Crystal & Symmetry & measured & Theory & Result \\
\hline
Zn2Sn2SbAs3 & C2 & - & HSE06 & calculated least direct gap 0.51 eV; calculated band gap with spin-orbit coupling 0.39 eV \\
ScLuO$_2$I$_2$ & C2/m, No. 12 & - & HSE06 & calculated least direct gap 3.78 eV \\
Hf$_2$KN$_3$ & Cmcm, No. 63 & - & HSE06 & calculated least direct gap 1.74 eV; calculated band gap with spin-orbit coupling 1.71 eV \\
Suzuki phase MgLi$_6$Br$_8$ & - & - & HSE06 & calculated least direct gap 6.01 eV \\
AlInAg$_2$Se$_4$ & I$\bar{4}$, No. 82 & - & HSE06 & calculated least direct gap 1.60 eV; calculated band gap with spin-orbit coupling 1.54 eV; density 5.28 g/cm³; energy above competing phases 1 meV/atom \\
TiSr$_3$O$_5$ & I4/mcm, No. 140 & - & HSE06 & calculated least direct gap 4.61 eV \\
Sc2W3O12 & Pbcn & - & HSE06 & calculated least direct gap 5.87 eV; calculated band gap with spin-orbit coupling 5.76 eV \\
HfSi$_2$O$_6$ & C2/c, No. 15 & - & HSE06 & calculated least direct gap 7.60 eV \\
TaCu$_2$CsSe$_4$ & Ama2, No. 40 & - & HSE06 & calculated least direct gap 2.73 eV; calculated band gap with spin-orbit coupling 2.64 eV \\
In$_2$MgGeN$_4$ & I$\bar{4}$2m, No. 121 & - & HSE06 & calculated least direct gap 1.87 eV \\
AlMg$_2$AsN$_4$ & P1, No. 1 & - & HSE06 & calculated least direct gap 3.88 eV; calculated band gap with spin-orbit coupling 3.88 eV \\
Rh$_7$MnSe$_{36}$Cl$_{24}$ & P1, No. 1 & - & HSE06 & calculated least direct gap 1.14 eV \\
SrZrO3 & Pnma & - & HSE06 & calculated least direct gap 5.37 eV; calculated band gap with spin-orbit coupling 5.34 eV \\
AlBaGeH & P3m1, No. 156 & - & HSE06 & calculated least direct gap 1.64 eV; calculated band gap with spin-orbit coupling 1.15 eV \\
Ga$_2$Sr$_3$O$_6$ & P2$_1$, No. 4 & - & HSE06 & calculated least direct gap 4.74 eV; calculated band gap with spin-orbit coupling 4.70 eV \\
In$_3$SbS$_2$ & Cc, No. 9 & - & HSE06 & calculated least direct gap 0.83 eV; calculated band gap with spin-orbit coupling 0.55 eV \\
Mg5CdS6 & P31m & - & HSE06 & calculated least direct gap 4.12 eV; calculated band gap with spin-orbit coupling 4.09 eV \\
CdNaKP$_2$O$_7$ & P2$_1$/c, No. 14 & - & HSE06 & calculated least direct gap 5.52 eV \\
Cd$_2$OTe & I$\bar{4}$2d, No. 122 & - & HSE06 & calculated least direct gap 0.62 eV; calculated band gap with spin-orbit coupling 0.43 eV; density 6.42 g/cm³; energy above competing phases 108 meV/atom \\
Bi$_2$Sr$_3$Se$_6$ & R$\bar{3}$m, No. 166 & - & HSE06 & calculated least direct gap 1.39 eV; calculated band gap with spin-orbit coupling 0.79 eV \\
Ta$_4$Ca$_5$O$_{15}$ & P$\bar{3}$c1, No. 165 & - & HSE06 & calculated least direct gap 4.94 eV; density 6.38 g/cm³; energy above competing phases 61 meV/atom \\
Zn$_2$CdSe$_3$ & Cc, No. 9 & - & HSE06 & calculated least direct gap 2.07 eV; calculated band gap with spin-orbit coupling 1.94 eV \\
Ga$_2$InAg$_3$S$_6$ & I$\bar{4}$, No. 82 & - & HSE06+D3 & calculated least direct gap 2.05 eV; calculated band gap with spin-orbit coupling 2.04 eV; density 4.89 g/cm³; energy above competing phases 1 meV/atom \\
Ag5GeO4 & P21/c & - & HSE06 & calculated least direct gap 1.88 eV; calculated band gap with spin-orbit coupling 1.65 eV; density 7.53 g/cm³; energy above competing phases 18 meV/atom \\
Bi$_2$Mg$_3$ & Ia$\bar{3}$, No. 206 & Bi2Mg3 (amorphous): optical gap = 0.26 eV (film, 85 K, as deposited, unannealed, optical absorption) & HSE06 & calculated least direct gap 1.02 eV; calculated band gap with spin-orbit coupling 0.39 eV \\
Ga$_4$HgAs$_4$S & R3m, No. 160 & - & HSE06 & calculated least direct gap 1.15 eV; calculated band gap with spin-orbit coupling 1.04 eV \\
Cd2ZnSe3 & Imm2 & Cd2ZnSe3 (alloy, P63mc): band gap = 1.99 eV (295 K, photoluminescence) & r²SCAN & calculated least direct gap 1.19 eV \\
In$_2$Sr$_2$O$_5$ & Pnma, No. 62 & - & HSE06 & calculated least direct gap 2.35 eV \\
Sb2TeSe2 & R3m & - & HSE06 & calculated least direct gap 0.68 eV \\
Bi3AsTe3 & R3m & - & HSE06 & calculated least direct gap 0.19 eV; calculated band gap with spin-orbit coupling 0.00 eV \\
SnZnCu$_2$SeS$_3$ & Cm, No. 8 & - & HSE06 & calculated least direct gap 1.00 eV; calculated band gap with spin-orbit coupling 0.99 eV \\
VY$_3$O$_6$ & Cmc2$_1$, No. 36 & - & HSE06 & calculated least direct gap 3.08 eV \\